{"compound": "L12 TiPd3", "space_group": "Pm-3m", "system": "-1.6% uniaxial strain along [001]", "method": "DFT (PBEsol)", "density [g/cm³]": 10.59, "mean distance to the nearest neighbour [Å]": 2.721, "shortest distance from Ti to its first shell of neighbours [Å]": 2.721, "longest distance from Ti to its first shell of neighbours [Å]": 2.750, "mean transverse strain [%]": 0.583}
{"compound": "α-cristobalite silicon(IV) oxide", "method": "DFT (PBEsol)", "density [g/cm³]": 2.224, "mean distance to the nearest neighbour [Å]": 1.620, "lattice constant a [Å]": 5.049, "shortest distance from Si to another atom [Å]": 1.620, "experiment": "density 2.3 g/cm³ (cristobalite, tetragonal), a = 4.978, c = 6.948 Å (α-cristobalite)"}
{"compound": "CdZnO2", "space_group": "No. 115", "method": "DFT (PBEsol)", "density [g/cm³]": 6.267, "mean distance to the nearest neighbour [Å]": 2.061, "lattice constant a [Å]": 3.375, "lattice constant c [Å]": 9.758, "mean distance from the O site to its 4 nearest neighbours [Å]": 2.087}
{"compound": "hcp Cd", "space_group": "P63/mmc", "method": "DFT (PBEsol)", "density [g/cm³]": 8.784, "mean distance to the nearest neighbour [Å]": 2.931, "lattice constant a [Å]": 2.931, "lattice constant c [Å]": 5.714, "mean distance from the Cd site to its 12 nearest neighbours [Å]": 3.126, "experiment": "density 8.64 g/cm³ (hcp, 293 K), a = 3, c = 5.6 Å (hcp, 298 K)"}
{"compound": "B3 aluminium antimonide", "system": "biaxially strained by +3% in the (110) plane", "method": "DFT (PBEsol)", "density [g/cm³]": 4.062, "mean distance to the nearest neighbour [Å]": 2.686, "shortest distance from Al to its first shell of neighbours [Å]": 2.686, "longest distance from Al to its first shell of neighbours [Å]": 2.723, "strain normal to the (110) plane [%]": -1.708, "experiment": "unstrained AlSb (F-43m): density 4.26 g/cm³ (300 K)"}
{"compound": "bcc columbium", "method": "DFT (PBEsol)", "density [g/cm³]": 8.865, "mean distance to the nearest neighbour [Å]": 2.828, "lattice constant a [Å]": 3.265, "mean distance from the Nb site to its 8 nearest neighbours [Å]": 2.828, "experiment": "density 8.6 g/cm³ (bcc, 293 K), a = 3.301 Å (cubic)"}
{"compound": "Cd2PbS3", "space_group": "No. 119", "method": "DFT (PBEsol)", "density [g/cm³]": 5.255, "mean distance to the nearest neighbour [Å]": 2.584, "lattice constant a [Å]": 4.241, "lattice constant c [Å]": 18.55, "mean distance from the Pb site to its 4 nearest neighbours [Å]": 2.812}
{"compound": "B2 TiRu", "space_group": "No. 221", "system": "biaxially strained by +1% in the (001) plane", "method": "DFT (PBEsol)", "density [g/cm³]": 8.630, "mean distance to the nearest neighbour [Å]": 2.650, "shortest distance from Ti to its first shell of neighbours [Å]": 2.650, "longest distance from Ti to its first shell of neighbours [Å]": 2.650, "strain normal to the (001) plane [%]": -0.587}
{"compound": "SrCd2Sb2", "space_group": "P-3m1", "method": "DFT (PBEsol)", "density [g/cm³]": 6.222, "mean distance to the nearest neighbour [Å]": 2.960, "lattice constant a [Å]": 4.706, "lattice constant c [Å]": 7.738, "mean distance from the Cd site to its 4 nearest neighbours [Å]": 2.891, "experiment": "a = 4.709, c = 7.822 Å (diffraction)"}
{"compound": "TaPt2Al", "space_group": "No. 123", "method": "DFT (PBEsol)", "density [g/cm³]": 16.49, "mean distance to the nearest neighbour [Å]": 2.683, "lattice constant a [Å]": 2.865, "lattice constant c [Å]": 7.336, "mean distance from the Pt site to its 14 nearest neighbours [Å]": 2.906}
{"compound": "RbIn", "space_group": "No. 227", "method": "DFT (PBEsol)", "density [g/cm³]": 4.923, "mean distance to the nearest neighbour [Å]": 3.527, "lattice constant a [Å]": 8.146, "mean distance from the Rb site to its 8 nearest neighbours [Å]": 3.527}
{"compound": "Hg2ZnS3", "space_group": "No. 156", "method": "r2SCAN meta-GGA", "density [g/cm³]": 6.539, "mean distance to the nearest neighbour [Å]": 2.440, "lattice constant a [Å]": 4.046, "lattice constant c [Å]": 10.08, "mean distance from the S site to its 4 nearest neighbours [Å]": 2.496}
{"compound": "YSi2 (yttrium disilicide)", "space_group": "No. 139", "method": "r2SCAN meta-GGA", "density [g/cm³]": 3.644, "mean distance to the nearest neighbour [Å]": 2.422, "lattice constant a [Å]": 4.093, "lattice constant c [Å]": 7.892, "mean distance from the Si site to its first shell of neighbours [Å]": 2.213, "experiment": "YSi2 (orthorhombic, Imma): density 4.501 g/cm³ (X-ray)"}
{"compound": "NbAs (niobium monoarsenide)", "space_group": "No. 194", "method": "DFT (PBEsol)", "density [g/cm³]": 8.018, "mean distance to the nearest neighbour [Å]": 2.622, "lattice constant a [Å]": 3.393, "lattice constant c [Å]": 6.974, "mean distance from the As site to its 6 nearest neighbours [Å]": 2.622, "experiment": "NbAs (tetragonal, I41md): density 7.93 g/cm³"}
{"compound": "Ca3NSb", "space_group": "No. 221", "system": "uniaxial [001] strain of +1.2%", "method": "DFT (PBEsol)", "density [g/cm³]": 3.811, "mean distance to the nearest neighbour [Å]": 2.601, "shortest distance from N to its first shell of neighbours [Å]": 2.396, "longest distance from N to its first shell of neighbours [Å]": 2.429, "mean transverse strain [%]": -0.194}
{"compound": "InAlP2", "space_group": "No. 166", "method": "DFT (PBEsol)", "density [g/cm³]": 4.668, "mean distance to the nearest neighbour [Å]": 2.581, "lattice constant a [Å]": 3.716, "lattice constant c [Å]": 18.18, "mean distance from the Al site to its 6 nearest neighbours [Å]": 2.532}